Simulation summary

With PBEsol, we obtain for B33 ZrNi (Cmcm) a unit-cell edge length a of 3.259 Å, a lattice parameter b of 9.867 Å, a c-axis lattice parameter of 4.020 Å, a density of 7.704 g/cm^3 and an average nearest-neighbour interatomic distance of 2.618 Å. Experimentally, it has a = 3.268, b = 9.937, c = 4.101 Å (diffraction, on the paper's own axes).
Calculations on ordered In<sub>0.2</sub>Ga<sub>0.4</sub>Al<sub>0.4</sub>N (R3m) with PBEsol yield a K<sub>0</sub> of 178 GPa.
Calculations on Mn<sub>2</sub>CrSn (F-43m) with HSE06 yield a calculated electronic band gap of 0.00 eV.
With r2SCAN-L, we obtain for MgZnAl (P-62m) a ΔE<sub>f</sub> of -0.06 eV per atom.
Calculations on Ra3SrCa2Se3Te3 (Cm) with PBEsol yield a highest zone-center phonon frequency of the computed cell of 174.4 cm^-1, a formation energy referenced to the R3m phases of RaSrSeTe and RaCaSeTe of 3.551 meV per atom and a direction-averaged hole mass m<sub>h</sub> (harmonic mean) of 0.410 mₑ.
Calculations on Sm<sub>3</sub>CoSn (Pm-3m) with PBEsol+SOC (remark: doubtful) yield a DOS within ~0.2 eV of E<sub>F</sub> of 5.351 states/eV per atom, a largest atomic spin magnetic moment of 5.428 Bohr magnetons and a magnitude of the largest atomic orbital magnetic moment of 1.794 Bohr magnetons.
Calculations on ScBr<sub>2</sub>Cl (C2/m) with PET-OMat-S+D3(BJ) (machine-learned potential) yield a ΔE<sub>f</sub> of -2.15 eV per atom.
With QSGW, we obtain for ZnO (F-43m) a calculated lowest direct band-gap energy E<sub>dir</sub> of 3.842 eV. In the lab, ZnO (F-43m) shows a band gap of 3.27 eV (zinc blende).
Calculations on Hf<sub>4</sub>AsC<sub>2</sub>S (P-6m2) with MACE-MPA-0 (machine-learned potential) yield a softest optical mode frequency at q = 0 (negative if unstable) of 60.05 cm^-1.
With r2SCAN, we obtain for Pd<sub>2</sub>AuAl (P4/mmm) a ρ<sub>0λ</sub> within the basal plane of 11.64 10⁻¹⁶ Ω m² and a ρλ figure of merit for c-axis transport of 9.672 10⁻¹⁶ Ω m².
Calculations on TaWCo4 (Cmmm) with r2SCAN (remark: doubtful: it relaxed to a cell whose proportions differ from the given one's by over 8%) yield a magnetic moment per atom of 1.01 μB per atom.
With rVV10, we obtain for TaPdZn<sub>2</sub> (P4/mmm) a ΔE<sub>f</sub> of -0.20 eV per atom.
Calculations on CeY<sub>3</sub>Ag<sub>2</sub> (P4/mmm) with TM yield a calculated electronic band gap of 0.00 eV.
With TPSS, we obtain for ordered Cd<sub>0.2</sub>Zn<sub>0.8</sub>S (R3m) a direction-averaged hole mass m<sub>h</sub> (harmonic mean) of 0.562 mₑ.
Calculations on BeCu<sub>2</sub>I<sub>4</sub> (I-42m) with TM yield a m<sub>e</sub>* of 0.28 mₑ.
Calculations on Ti<sub>3</sub>NbMoAl (I4/mmm) with HSE06 yield a mean atomic volume of 16.4 Å^3/atom.
Calculations on CaPb<sub>3</sub>F<sub>8</sub> (Pm-3m) with r2SCAN yield a K<sub>0</sub> of 80 GPa.
With WC, we obtain for CaMgAgAuGa (C222<sub>1</sub>) a mean atomic volume of 21.0 Å^3/atom.
Calculations on La<sub>4</sub>Te<sub>2</sub>Se<sub>2</sub>H<sub>3</sub>F (Cm) with HSE06 yield a ΔE<sub>f</sub> of -1.96 eV per atom.
Calculations on hexagonal Gd2O3 (P-3m1) (-1.2% biaxial strain in the (10-10) plane) with PBEsol yield a magnetic moment per atom of 2.80 μB per atom.
With PBEsol, we obtain for Cs2K3NaH4F2 (C2) (+1.5% biaxial strain in the (001) plane) a calculated electronic band gap of 3.05 eV.
Calculations on B-type Sc<sub>2</sub>O<sub>3</sub> (C2/m) (+1.5% [001] uniaxial strain) with HSE06 yield a calculated lowest direct band-gap energy E<sub>dir</sub> of 5.487 eV. When unstrained Sc2O3 (Ia-3) is measured, the optical gap is 5.65 eV (polycrystal, Tauc analysis of the UV absorption edge).
With r2SCAN, we obtain for BaAlGaB<sub>2</sub>O<sub>7</sub> (R3) (+1.2% [11-20] uniaxial strain) a softest optical mode frequency at q = 0 (negative if unstable) of 33.78 cm^-1, a ⟨ε<sub>∞</sub>⟩ of 2.486 and a long-wavelength index of refraction (isotropic average) of 1.577.
Calculations on ordered Mg<sub>0.5</sub>Zn<sub>0.5</sub>O (R-3m) (-0.8% [0001] uniaxial strain) with rigid-ion Morse (force field) yield a mean atomic volume of 9.2 Å^3/atom.